Simulation summary

compound  space group  case  method  result  lab value
Sr2CaTi3O9  Cmmm, no. 65  [010] axis strained uniaxially by -1%  LDA  lattice constant a 5.457 Å; lattice constant b 16.14 Å; lattice constant c 3.852 Å; density 4.923 g/cm³; mean distance to the nearest neighbour 2.067 Å; shortest distance from Ca to its first shell of neighbours 2.644 Å  -
ordered CsPbCl1.5I0.5Br  Pmm2, no. 25  biaxially strained by +2% in the (001) plane, cell otherwise fixed  PBEsol0  calculated smallest direct gap 2.995 eV  -
NaCl-type NbC  -  at the lattice parameters of NbN  r2SCAN+rVV10  density of states within about 0.2 eV of the Fermi level 0.332 states/eV per atom; mean Fermi velocity 8.846 10⁵ m/s  -
Cr2Nb2C3  I4/mmm, no. 139  -  PBEsol  energy of formation -0.11 eV per atom  -
2H-MoTe2  P63/mmc  +0.5% uniaxial strain along [11-20]  HSE06  calculated smallest direct gap 1.395 eV  unstrained MoTe2 (P63/mmc): smallest direct gap 1.06 eV (spectroscopic ellipsometry)
NaCl-type CsI  -  -  HSE06@PBE  calculated band gap 4.93 eV  CsI (Pm-3m): band gap 6.2 eV
Zr6VTe2  P-62m, no. 189  -  PBEsol  density of states within about 0.2 eV of the Fermi level 0.811 states/eV per atom  -
cubic perovskite YAlO3  -  7.5 GPa  GW (G₀W₀@PBE)  calculated smallest direct gap 5.339 eV  -